compound & symmetry & functional & volume per atom [Å³ per atom] & experiment \\
\hline
LiBaLuF6 & P312 & r²SCAN & 16.3 & - \\
YZnGaO4 & R3m & r²SCAN & 12.3 & - \\
As2Te2Se & R-3m, #166 & rev-vdW-DF2 & 26.8 & - \\
InTe2 & P-3m1 & r²SCAN & 30.7 & - \\
CaCl2F8 & I422, #97 & r²SCAN & 14.4 & - \\
Tl2Y & P6/mmm, #191 & r²SCAN & 27.0 & - \\
CaCu5-type SrCu5 & P6/mmm & r²SCAN & 15.7 & volume 16.21 Å³/atom (diffraction) \\
Li3N3Br2 & C2/m, #12 & r²SCAN & 19.5 & - \\